Computed values

We ran r2SCAN on CuGdO3 (space group R-3c) and found that its formation energy is -2.20 eV atom⁻¹.
When La3SrSb2 (space group P4/nmm) is calculated with PBE, the formation energy is -0.89 eV atom⁻¹.
We ran r2SCAN on Ga2CoEr (space group Cmcm) and found that its formation energy is -0.51 eV atom⁻¹.
When KHF2 (space group Pnnm) is calculated with r2SCAN+rVV10, the formation energy is -2.44 eV atom⁻¹. Measurements on KHF2 (I4/mcm) find a formation enthalpy of -927.7 kJ/mol, or -2.404 eV/atom (298.15 K).
When LaN (space group Pnma) is calculated with r2SCAN, the formation energy is -1.52 eV atom⁻¹. As measured, LaN (Fm-3m) has a formation enthalpy of -303.3 kJ/mol (298 K, Barin thermochemical tables).
We ran r2SCAN+rVV10 on ThAcSi4 (space group P6/mmm) and found that its formation energy is -0.61 eV atom⁻¹.
We ran r2SCAN on parkerite (Bi2Ni3S2) and found that its formation energy is -0.32 eV atom⁻¹.
We ran r2SCAN+rVV10 on Ac2C2Te (space group C2/m) and found that its formation energy is -0.94 eV atom⁻¹.
When BiPrOSe2 (space group P4/nmm) is calculated with r2SCAN+rVV10, the formation energy is -1.87 eV atom⁻¹.
We ran HSE06 on CdMgP2O7 (space group P21/c) and found that its formation energy is -2.32 eV atom⁻¹.
When UNa2P2 (space group P-3m1) is calculated with r2SCAN, the formation energy is -0.81 eV atom⁻¹.
We ran r2SCAN+rVV10 on InPdCl7 (space group C222) and found that its formation energy is -0.93 eV atom⁻¹.
We ran r2SCAN on L-SbOF (space group Pnma) and found that its formation energy is -1.91 eV atom⁻¹.
We ran optB86b-vdW on 1T-ZrTe2 (space group P-3m1) and found that its formation energy is -0.90 eV atom⁻¹. In experiments on ZrTe2 (P-3m1), the formation enthalpy is -294.1 kJ/mol (powder, 298.15 K, fluorine combustion calorimetry).
When K3BN2 (space group P21/c) is calculated with r2SCAN, the formation energy is -0.57 eV atom⁻¹.
When GaIr3B2 (space group I-4m2) is calculated with r2SCAN, the formation energy is -0.24 eV atom⁻¹.
When HoAl3C3 (space group P63/mmc) is calculated with r2SCAN, the formation energy is -0.46 eV atom⁻¹.
When Rh5Sc2B2Te (space group P4/mbm) is calculated with r2SCAN, the formation energy is -0.78 eV atom⁻¹.
We ran r2SCAN on Pd3Tl (space group Pm-3m) and found that its formation energy is -0.21 eV atom⁻¹.
We ran HSE06+D3 on ilmenite KSbO3 and found that its formation energy is -1.72 eV atom⁻¹.
When Cs2CaMgCl6 (space group Fm-3m) is calculated with r2SCAN+rVV10, the formation energy is -2.52 eV atom⁻¹.
When HfZnS3 (space group Pnma) is calculated with r2SCAN, the formation energy is -1.40 eV atom⁻¹.
When SnLa3S (space group Pm-3m) is calculated with r2SCAN+rVV10, the formation energy is -1.18 eV atom⁻¹.
When LiSnOBr (space group P21/m) is calculated with rev-vdW-DF2, the formation energy is -1.46 eV atom⁻¹.
We ran optB86b-vdW on Lu3PtTeI2 (space group R3m) and found that its formation energy is -1.20 eV atom⁻¹.
We ran r2SCAN+rVV10 on Al3Ga2Ge3Te4 (space group Pmn21) and found that its formation energy is -0.28 eV atom⁻¹.
We ran r2SCAN on SnNa2O3 (space group C2/c) and found that its formation energy is -1.93 eV atom⁻¹. Measurements on SnNa2O3 (phase not stated) find a formation enthalpy of -276 kcal/mol (298 K).
When InLiSe2 (space group R-3m) is calculated with r2SCAN+rVV10, the formation energy is -0.99 eV atom⁻¹.
We ran rev-vdW-DF2 on CuK2TeCl2 (space group P4/nmm) and found that its formation energy is -1.34 eV atom⁻¹.
We ran r2SCAN+rVV10 on Al2Li2TeO7 (space group R32) and found that its formation energy is -2.15 eV atom⁻¹.
We ran r2SCAN on Al2SrSe4 (space group Cccm) and found that its formation energy is -1.48 eV atom⁻¹.
We ran r2SCAN on Bi2KF7 (space group R-3m) and found that its formation energy is -2.69 eV atom⁻¹.